DFT results

* rhombohedral ordered Sn<sub>0.2</sub>Si<sub>0.8</sub>C (R3m, rhombohedral): DFT (r2SCAN) hole effective mass (harmonic mean over directions) 0.601 m_e
* tetragonal N<sub>2</sub>OZr<sub>2</sub> (I4/mmm, tetragonal): DFT (PBEsol) modulus of rigidity (Hill average) 38.62 GPa, Young's modulus (Voigt–Reuss–Hill average) 107.1 GPa, largest normal-mode wavenumber at the simulation cell's Brillouin-zone center 817.9 cm⁻¹, polycrystalline Poisson's ratio ν (Hill average) 0.386, polycrystalline longitudinal elastic wave velocity v<sub>l</sub> 6.971 km s⁻¹, polycrystalline shear wave velocity 3.003 km s⁻¹
* tetragonal AlSnTa<sub>4</sub> (I422, tetragonal): DFT (LDA) cell volume per atom 18 Å³/atom
* trigonal Hf<sub>3</sub>Sn<sub>2</sub>Ta (P-3m1, trigonal), keeping the Ti<sub>3</sub>TaSn<sub>2</sub> lattice: DFT (r2SCAN) mean density of states in a window of roughly ±0.2 eV centred on E<sub>F</sub> 0.447 states/eV per atom, modulus of rigidity (Hill average) 72.63 GPa, Young's modulus (Voigt–Reuss–Hill average) 196.3 GPa, C<sub>11</sub> 342.4 GPa, C<sub>12</sub> 183.8 GPa, C<sub>13</sub> 137.7 GPa
* U2TlSe6 (Immm), +2.4% biaxial strain in the (001) plane: DFT (r2SCAN) (remark: doubtful) cell volume per atom 28 Å³/atom [experiment: unstrained U2TlSe6 (Immm): volume 26.97 Å³/atom (100 K, diffraction)]
* 6H-SiC (P63mc), +2.25% shear strain between [1-100] and [11-20]: PET-OMAD-S (machine-learned potential) strain energy E<sub>s</sub> 2.867 meV per atom, shear stress τ 3.955 GPa
* tetragonal Ag<sub>2</sub>Gd<sub>2</sub>In (P4/mbm, tetragonal), keeping the Gd<sub>2</sub>Ni<sub>2</sub>In lattice: HSEsol calculated E<sub>g</sub> 0.0 eV
* trigonal CoMgO<sub>6</sub>Zn<sub>4</sub> (P3, trigonal): PBEsol+SOC mean density of states in a window of roughly ±0.4 eV centred on E<sub>F</sub> 0.228 states/eV per atom, largest local spin magnetic moment μ<sub>spin</sub> 2.488 μB, maximum absolute local orbital moment 0.166 μB